Calculated properties

DFT-r2SCAN gives the (001) surface of epsilon-FeSi in P213 (8.8 Å film) a largest single-site spin moment (m_max) of 2.280 μB.
DFT-r2SCAN predicts that the (001) surface of CuZn2As2O8 in P-1 (12.6 Å film) has a largest single-site spin moment (m_max) of 0.682 μB.
RPBE predicts that a neutral As interstitial in CuAu-ordered InAlAs2 in P-4m2 (32-atom cell) has a largest single-site spin moment (m_max) of 0.237 μB.
PW91 gives FeMg3F8 in Cmmm a largest single-site spin moment (m_max) of 3.561 μB.
Measurements on V2Mn2O7 (alpha, triclinic, P-1) find an ordered moment of 5.19 μB (single crystal, for Mn, 4 K, single-crystal neutron diffraction refinement). DFT-PBE predicts that β-V2Mn2O7 has a largest single-site spin moment (m_max) of 4.231 μB.
DFT-PBE predicts that a neutral Ga monovacancy (V(Ga)) (site 1 of 2) in ordered Sc0.25Ga0.5Al0.25N in P3m1 (32-atom cell) has a largest single-site spin moment (m_max) of 0.483 μB.
DFT (LDA) predicts that Ba substituting for K in perovskite KNiF3 in Pm-3m (25% Ba) has a largest single-site spin moment (m_max) of 1.507 μB.
DFT (LDA) gives H4MnO2Cl2 in C2/m a largest single-site spin moment (m_max) of 4.101 μB.
mBJ gives Sr substituting for Sc in YScInN3 in P3m1 (1 in 4) a largest single-site spin moment (m_max) of 0.151 μB.
DFT-r2SCAN predicts that a sheet of ordered CrICl0.5Br1.5 has a largest single-site spin moment (m_max) of 3.092 μB.
DFT-PBE predicts that FeCoF4 in Cmmm (remark: doubtful: the moment doesn't fit the electron count, so bands are partly filled on this k-mesh) has a largest single-site spin moment (m_max) of 3.631 μB.
DFT-r2SCAN gives CoCO3 in R-3c a largest single-site spin moment (m_max) of 2.599 μB.
DFT-PBEsol predicts that the (101) surface of Gd2O2Se in I4/mmm (7.3 Å film) has a largest single-site spin moment (m_max) of 6.775 μB.
In experiments on Cr2O3 (R-3c), the ordered moment is 2.76 μB (corundum, for Cr, extrapolated to 0 K). r2SCAN+rVV10 gives Cr2O3 in R-3c a largest single-site spin moment (m_max) of 2.742 μB.
Experiment gives BiPtGd (F-43m) an ordered moment of 7.6 μB (half-Heusler (MgAgAs type), for Gd, 0 K, neutron powder diffraction). DFT-PBE predicts that BiPtGd in F-43m has a largest single-site spin moment (m_max) of 6.951 μB.
DFT-PBEsol gives O-site N (N(O)) (3-fold site) in m-HfO2 (12.5% N) (remark: doubtful) a largest single-site spin moment (m_max) of 0.488 μB.
As measured, MnF2 (P42/mnm) has an ordered moment of 5 μB (rutile, for Mn). DFT-PBEsol predicts that rutile MnF2 (remark: not the ground state) has a largest single-site spin moment (m_max) of 4.181 μB.
DFT-PBEsol gives VLiF3 in R3c a largest single-site spin moment (m_max) of 2.679 μB.
DFT-PBEsol predicts that Bi2GdO4Cl in P4/mmm has a largest single-site spin moment (m_max) of 6.775 μB.
DFT-PBEsol predicts that Ta2CoO6 in P42/mnm has a largest single-site spin moment (m_max) of 2.548 μB.
DFT-PBE predicts that Ti-site vanadium in pre-perovskite TiPbO3 (12.5% V) (remark: doubtful) has a largest single-site spin moment (m_max) of 0.624 μB.
DFT-PBEsol predicts that O-site N (N(O)) (next to 1 Hf and 1 Zr) in ordered BaHf0.5Zr0.5O3 in P4/mmm (16.7% N) (remark: doubtful) has a largest single-site spin moment (m_max) of 0.509 μB.
DFT-PBEsol predicts that Nb-site Mo (Mo(Nb)) in ordered LiTa0.5Nb0.5O3 in R3 (1 in 4) (remark: doubtful) has a largest single-site spin moment (m_max) of 0.679 μB.
DFT-PBEsol gives the (10-11) surface plane of Fe2O3 in R-3c (7.8 Å film) (remark: doubtful) a largest single-site spin moment (m_max) of 2.255 μB.
DFT-PBEsol gives InZn15S16 in P3m1 (remark: doubtful: the moment doesn't fit the electron count, so bands are partly filled on this k-mesh) a largest single-site spin moment (m_max) of 0.114 μB.
WC gives a sheet of CdI2-type MnI2 (3 layers) (remark: not the ground state) a largest single-site spin moment (m_max) of 4.479 μB.
DFT-PBEsol gives the (010) surface plane of MnNa2Cl4 in Pbam (11.7 Å film) a largest single-site spin moment (m_max) of 4.269 μB.
Measurements on MnCsSb (P4/nmm) find an ordered moment of 4.31 μB (powder, for Mn, 10 K, neutron diffraction). DFT-PBEsol predicts that MnCsSb in P4/nmm has a largest single-site spin moment (m_max) of 3.780 μB.
DFT-HSE06 gives MnLi2Na4Cl8 in I4/mmm a largest single-site spin moment (m_max) of 4.507 μB.
DFT-r2SCAN predicts that the (100) surface plane of Fe2BaP2O8 in P-1 (8.1 Å film) has a largest single-site spin moment (m_max) of 3.639 μB.
DFT-PBEsol predicts that a neutral Si monovacancy (V(Si)) in willemite-II Si3N4 (28-atom cell) (remark: doubtful) has a largest single-site spin moment (m_max) of 0.435 μB.
LAK gives a neutral Ti monovacancy (V(Ti)) (6-fold site) in ordered Ba0.5Sr0.5TiO3 in P4mm (40-atom cell) a largest single-site spin moment (m_max) of 0.404 μB.